1. ordered Mo0.5W0.5B2 [R-3m], R-3m ordered phase, 14% dissimilar pairs: GAM E_form -0.55 eV atom⁻¹
2. CoPd2 [C2/m], spins ferromagnetic: HSE06 theoretical band gap Eg 0.00 eV
3. Co6BSnPb [P4/nmm]: mTASK near-Fermi-level density of states (DOS, window half-width ≈ 0.4 eV) 0.569 states/eV per atom, spin polarization near the Fermi level -58.07 %, maximum atom-resolved spin moment 1.670 μB
4. CuGaSi2O6 [R3]: SevenNet-l3i5 (machine-learned potential) elastic constant C44 27.57 GPa, VRH Poisson's ratio 0.328
5. Sc2NiB4 [Ibam]: SevenNet-l3i5 (machine-learned potential) E_form -0.12 eV atom⁻¹
6. FeNb2Ga2 [P4/mbm]: r²SCAN+SOC theoretical band gap Eg 0.00 eV
7. tetragonal zircon bismuth vanadate [I4_1/amd]: PBEsol elastic constant C13 89.16 GPa, elastic constant C33 284.5 GPa, elastic constant C44 35.32 GPa, VRH Poisson's ratio 0.362, aggregate compressional wave velocity VP 5.224 km/s, transverse acoustic velocity vT in polycrystalline form 2.429 km/s
8. PdCu3Au [Cm]: EAM (force field) average volume per atom 13.6 A^3/atom
9. Rb2CuAuI6 [I4/mmm]: r2SCAN CBM effective mass 0.37 mₑ
10. NaAg3HfTe4 [P-43m], ε_[001] = +1.6%, uniaxial: r2SCAN orientationally averaged effective hole mass (harmonic average) 0.518 mₑ, strain energy per atom 0.710 meV atom⁻¹, σ (uniaxial, tension positive) 0.445 GPa
11. seifertite (silica) [Pbcn]: PBEsol average volume per atom 7.7 A^3/atom [measured: SiO2 (P3121): volume 12.58 Å³/atom (diffraction)]
12. Ni2AgAuSe8 [C2/m]: LDA (remark: doubtful: it includes the strain energy of another functional's geometry) E_form -0.14 eV atom⁻¹
13. C4H12Si [Pnma], 8 GPa: rVV10 average volume per atom 6.6 A^3/atom
14. LaAlSe2 [Cm], at 3 GPa: SCAN+rVV10 average volume per atom 23.7 A^3/atom
15. LiAs3O8 [C2/m], +3% biaxial (001) strain at constant perpendicular cell length: GW (G0W0@HSE06) theoretical band gap Eg 4.11 eV
16. TbPtAs [F-43m]: PBEsol+U+SOC net magnetization 1.98 μB/atom
17. Ta3TiC2Pb2 [P3m1], in the Ta3TiC2Ge2 lattice: optB86b-vdW near-Fermi-level density of states (DOS, window half-width ≈ 0.2 eV) 0.373 states/eV per atom
18. Ba2CuInO3S [P4/nmm]: PBEsol E_form -1.87 eV atom⁻¹
19. Al4AsSb3 [Pc]: PBEsol CBM effective mass 0.11 mₑ
20. GaBN2 [Aem2], in the AlBN2 lattice: rev-vdW-DF2 (remark: doubtful) orientationally averaged effective hole mass (harmonic average) 1.104 mₑ
21. Pu2O2Se [P-3m1]: MACE-MPA-0 (machine-learned potential) average volume per atom 18.4 A^3/atom
22. Na2CoF6 [Fm-3m]: r2SCAN theoretical band gap Eg 0.53 eV
23. Zn3Al3Si2TaO14 [P321]: G0W0+BSE n at 589 nm including e–h interaction 1.879
24. Ag8Cu [P-3m1]: SevenNet-l3i5 (machine-learned potential) B0 96 GPa